Task: estimate the DFT-LDA result for Cu3Au-type Ir3Nb.
Answer: volume 14.4 Å³/atom
When Ir3Nb (Pm-3m) is measured, the volume is 14.75 Å³/atom (diffraction).

Q: What does GW (G0W0 from PBE) give for α-CsCl (space group Pm-3m) (at 6 GPa)?
A: The calculated band gap is 7.26 eV.
As measured, CsCl (Pm-3m) at ambient pressure has a band gap of 8.3 eV.

Task: estimate the DFT (PBEsol) result for CaZn5 (space group P6/mmm).
Answer: density of states within about 0.2 eV of the Fermi level 0.333 states/eV per atom, Drude plasma energy (mean over directions) 6.193 eV, Drude plasma energy (in the basal plane) 5.926 eV, Drude plasma energy (along c) 6.694 eV, resistivity times mean free path, ρλ (mean over directions) 11.87 10⁻¹⁶ Ω m² and resistivity times mean free path, ρλ (in the basal plane) 12.26 10⁻¹⁶ Ω m²

Task: estimate the SevenNet-l3i5 (machine-learned potential) result for NRuZr (space group P4/nmm).
Answer: volume 14.5 Å³/atom